| Compound | Space group | System | Method | Result | experiment |
|---|---|---|---|---|---|
| tetragonal BaO2 | - | - | PBEsol | cell volume per atom 16.0 Å³ per atom | volume 16.33 Å³/atom (diffraction) |
| Ga7P3As4 | R3m | - | PBEsol | calculated bandgap 0.81 eV | - |
| Y3LaO4F4 | I4mm | - | r²SCAN | static dielectric constant κ 14.2 | - |
| Au2AgY | P4/mmm | - | r²SCAN | ΔE_f -0.49 eV per atom | - |
| Mg5Cd2S7 | R3m | - | PBEsol | static dielectric constant κ 7.4 | - |
| TaZrSi | P-62m | - | r²SCAN | calculated bandgap 0.00 eV | - |
| Ga2Al2As3Sb | Cmm2 | +3% uniaxial strain along [010] | MN15 | calculated smallest valence-to-conduction band gap at the same k-point 2.177 eV; strain energy 6.414 meV atom⁻¹; uniaxial stress (tension positive) 2.901 GPa | - |
| CuHf4GeC2 | P-6m2 | - | PBEsol | compression modulus 158 GPa | - |